Calculated properties

With HISS, we obtain for the (10$\bar{1}$0) facet of HfAu$_{2}$Al intermetallic (P6$_{3}$/mmc, no. 194) (11.4 Å thin film) a calculated E$_{g}$ of 0.00 eV.

Calculations on the (100) facet of CaIrGa$_{3}$ intermetallic (I4mm, no. 107) (6.3 Å thin film) with r2SCAN yield a nearest-neighbor distance averaged over all atoms of 2.587 Å, a z$_{max}$ − z$_{min}$ of the slab's atomic positions of 4.554 Å and a closest atom–atom distance of 2.414 Å.

With r2SCAN, we obtain for a neutral Pd vacancy (next to 4 Hf and 8 Pd) in HfFePd6 (P4/mmm) (32-atom cell) a density of states within about 0.4 eV of the Fermi energy of 0.480 states/eV per atom, a spin polarization around the Fermi energy of -20.78 %, a total magnetic moment per cell of 17.45 μB and a maximum spin magnetic moment on a single atom of 3.666 μB.

Calculations on a neutral v$_\text{Ta}$ center in Ta$_{2}$Pt$_{9}$Ag intermetallic (P4/mmm, no. 123) (supercell of 24 atoms) with HSE06 yield a density of states within about 0.4 eV of the Fermi energy of 0.572 states/eV per atom.

Calculations on a neutral v$_\text{Si}$ center in ZrPd$_{2}$Si$_{2}$ (zirconium palladium silicide) (I4/mmm, no. 139) (25-atom cell, μ$_{i}$ = μ$_{i}$(pure element)) with MS-PBEl (remark: doubtful: it includes the strain energy of another functional's geometry) yield a formation enthalpy of 2.11 eV.

With HISS, we obtain for the (001) surface of IrPTe (P213) (15.1 Å film) a calculated minimum direct energy gap of 1.216 eV.

With HSE06, we obtain for TaCo$_{3}$ intermetallic (P6$_{3}$/mmc, no. 194) a calculated E$_{g}$ of 0.00 eV.

Calculations on a neutral v$_\text{O}$ center (site 1 of 8) in Na$_{2}$Te$_{3}$Mo$_{3}$O$_{16}$ (C2, no. 5) (supercell of 24 atoms) with DD-RSH-CAM (remark: doubtful) yield a calculated widest band gap in the vicinity of the Fermi level of 3.043 eV. Measurements on undoped Na2Te3Mo3O16 (C2) find a band gap of 2.95 eV.

Calculations on the (110) facet of NbPt$_{4}$Pd$_{2}$ intermetallic (C2/m, no. 12) (10.7 Å thin film) with r²SCAN+SOC yield a work function φ of 5.07 eV.

Calculations on the (100) surface of YTe2 (P4/nmm) (19.7 Å film) with r2SCAN yield a calculated E$_{g}$ of 0.00 eV.

Calculations on Mg$_{2}$CeSi$_{2}$ (magnesium cerium silicide) (P4/mmm, no. 123) with PBEsol yield a lattice constant a of 4.169 Å, a unit-cell parameter c of 5.786 Å, a ρ of 4.045 g/cm³, a nearest-neighbor distance averaged over all atoms of 2.633 Å and an average distance from Ce to its 16 nearest neighbors of 3.363 Å. Measurements on it find a = 4.25, c = 5.765 Å (diffraction).

With LDA, we obtain for a neutral Mo-on-Na antisite (site 2 of 2) in NaMoO2 (P-1) (32-atom cell, from the pure elements) (remark: doubtful: it includes the strain energy of another functional's geometry) a formation enthalpy of 6.72 eV.

With r2SCAN, we obtain for MgNi2Cu3 (R-3m) a mean atomic volume of 11.8 A^3/atom.

Calculations on the (010) surface of Sr2MgPt2Sn3 (Cm) (6.6 Å film) with PBEsol yield a work function φ of 3.61 eV.

Calculations on the (101) facet of AgCu$_{5}$Zn$_{4}$ intermetallic (P4/mmm, no. 123) (8.6 Å thin film) with HSE06 yield a work function φ of 4.03 eV.

With HSE06, we obtain for an In$_\text{Ge}$ center in a sheet of GeS (on 1 of 16 sublattice sites) (remark: doubtful) an electron affinity of 4.89 eV.